Simulation summary

Nb3SeI7 (space group No. 156); r2SCAN+rVV10; net magnetization 0.00 μ_B/atom
CrTiN2 (space group No. 166); DFT-PBE; net magnetization 0.51 μ_B/atom
ThSiTe (space group No. 139); DFT-PBE; net magnetization 0.00 μ_B/atom
CsCl-type LuIr; DFT (r2SCAN); net magnetization 0.00 μ_B/atom
LaRe2Ru2Si2 (space group Cmmm), no spin; DFT (r2SCAN); shear modulus 131 GPa; modulus of elasticity 317 GPa
GdPdPt (space group Pnma); DFT (r2SCAN) (remark: the magnetic order is undecided); net magnetization 0.00 μ_B/atom
monoclinic Sr2ZnWO6; DD-r2SCANH with spin-orbit coupling; theoretical band gap Eg 5.30 eV
CaLaFe2O6 (space group No. 2); DFT (r2SCAN); theoretical density 5.60 g/cc; signed distance to the hull of all other phases (positive above) 7 meV per atom; crystal binding energy relative to isolated atoms 5.76 eV/atom; DOS at the Fermi level 0.02 per eV per atom
CsTiF5 (space group No. 42); DFT-PBE; net magnetization 0.00 μ_B/atom
filled skutterudite LaFe4As12 (space group No. 204); DFT (r2SCAN); B0 126 GPa
Rb2Hg3O4 (space group No. 72); DFT (r2SCAN); net magnetization 0.00 μ_B/atom
CuHgSCl (space group Pmma); r2SCAN+D3; cell volume per atom 22.1 Å³/atom [measured: CuHgSCl (Pbam): volume = 22.36 Å³/atom (diffraction)]
FePd4P (space group No. 63); DFT (r2SCAN); cell volume per atom 14.6 Å³/atom
CaZn2In (space group Pmma); DFT (r2SCAN); heat of formation -0.36 eV/atom
Ba2LaSbO6 (space group R-3); hybrid DFT (HSE06); theoretical Eg (direct) 5.93 eV
Cs2Sr2(O2)3 (space group No. 176); hybrid DFT (HSE06); theoretical band gap Eg 3.71 eV